DFT results

| formula | symmetry | experiment | method | remark | formation energy per atom [eV/atom] |
|---|---|---|---|---|---|
| MgNiSi | P4/nmm, no. 129 | - | r2SCAN | - | -0.39 |
| Ti2MoAlN2 | Imm2 | - | MS0 | - | -0.82 |
| CaTaNO₂ | I4/mcm, no. 140 | - | r2SCAN | - | -2.63 |
| B₅N₂P₂As | I4̄m2, no. 119 | - | BEEF-vdW | - | -0.09 |
| Au₂HgSiS₂Se₂ | C2, no. 5 | - | HSE06 | - | -0.30 |
| Ti₃WCN | Imm2, no. 44 | - | LDA | doubtful: it includes the strain energy of another functional's geometry | -0.94 |
| V₃Nb₃Ir₂ | R32, no. 155 | - | OFR2 | doubtful: it includes the strain energy of another functional's geometry | -0.45 |
| Ca₄NAsTe | Cmcm, no. 63 | - | r²SCAN+rVV10 | - | -1.49 |
| Ti6Cd2Cu | Fmmm | - | HSE06 | - | -0.06 |
| Ca₃Zn₃Bi₂SbH₃ | R3, no. 146 | - | PET-MAD-S 1.6+D3(BJ) (machine-learned potential) | - | -0.58 |
| ZrAlSe | P4/nmm, no. 129 | - | PBEsol | - | -0.91 |
| WSn3S5Se3 | Pm | - | HSE06 | doubtful: it includes the strain energy of another functional's geometry | -0.32 |
| Cs3CuF6 | P-1 | - | r2SCAN | - | -2.55 |
| HfRhPtGa | I-4m2 | - | r2SCAN | - | -0.98 |
| K3AgBr2 | I4/mmm | - | MS0 | - | -1.22 |
| SrMg₂Sb₂ | I4/mmm, no. 139 | - | PET-MAD-S 1.6 (machine-learned potential) | - | -0.85 |
| MoRu₂Al | P4/mmm, no. 123 | - | r2SCAN | - | -0.40 |
| Cu2ZnSnS4 | P-42m | Cu2ZnSnS4 (I-4): formation enthalpy -467.6 kJ/mol | r2SCAN | - | -0.59 |
| ordered PtI₁.₂₅Br₀.₇₅ | P1, no. 1 | - | PBEsol | - | -0.34 |
| CsRb2AuF4 | Imm2 | - | r2SCAN | - | -2.23 |
| Y₄ScAlN₆ | C2/m, no. 12 | - | r2SCAN | - | -1.74 |
| SrCa₃N₂F₂ | R3̄m, no. 166 | - | HSE06 | - | -2.00 |
| PbPdPt2O6 | Cmmm | - | r²SCAN+rVV10 | - | -0.78 |
| La₂Rh₄CoNiB₂ | I4/mmm, no. 139 | - | SevenNet-l3i5 (machine-learned potential) | - | -0.56 |